Compound, Space group, System, measured, Method, Theoretical band gap [eV]
Mo2SSe3, P3m1, -, -, PBE0, 1.86
cubic perovskite CsCaF3, Pm-3m, -, -, LDA, 6.97
K2AgBi, Cmcm, "+1.5% uniaxial strain along [100], other dimensions held", -, HSE06@PBE, 1.13
Ag2ZrWO6, R-3, -, -, PBE, 1.54
trigonal AgGaSSe, P3m1, -, "AgGaSSe (alloy, I-42d): band gap = 2.33 eV (nanostructure, UV-vis absorption edge extrapolation)", PBE+D3(BJ)-ATM, 0.00
trigonal KLiNb2Se4, P-3m1, +3% [11-20] uniaxial strain, -, HSE06@PBE, 0.99
monoclinic In2GaAl3N6, Cm, +1.5% (001) biaxial strain, -, HSE06@PBE, 2.80
orthorhombic K2BiSbF12, Cmmm, +3% [100] uniaxial strain, -, PBEsol, 3.23
3R-MoSSe, R3m, -, "MoSSe (P3m1): optical gap = 1.78 eV (film, 1 layer, 0 K, photoluminescence of the neutral exciton)", PBE, 0.67
trigonal In2GaAs3, P3m1, fixed In2GaP3 cell, -, HSE06, 0.79
ScAsSe2Te, -, two-dimensional (2D) nanosheet, -, HSEsol, 0.60
monoclinic Ge4SSe2Te, Pm, +3% [001] uniaxial strain, -, HSE06, 0.94
cubic K2AgGaF6, Fm-3m, -, -, HSE06@PBE, 3.99
diamond cubic Si, Fd-3m, -, band gap = 1.17 eV (diamond), PBE, 0.61
diamond (C), -, -, "band gap = 5.5 eV (diamond, 300 K)", PBE0@PBE, 5.91
monoclinic TaW3S7Te, Cm, -, -, PBEsol, 0.00
monoclinic In2Ga2AlAs5, Cm, +1% [001] uniaxial strain, -, HSE06@PBE, 0.83
In4Ga2P3As3, Cm, -, -, HSE06@PBE, 0.92
Ga2PSb, R3m, -1% biaxial strain in the (0001) plane, -, LDA, 0.00
cubic LiHgCl3, Pm-3m, -, -, PBE, 0.00
trigonal InBN2, P3m1, -, -, HSE06@PBE, 1.91
rhombohedral LuGaAl2O6, R3, -, -, PBE+D3, 3.62
monoclinic Mg2GeSnN4, Pc, +2% (001) biaxial strain, -, PBE, 1.49
orthorhombic Ca5ZnO6, Amm2, -, -, r2SCAN, 2.50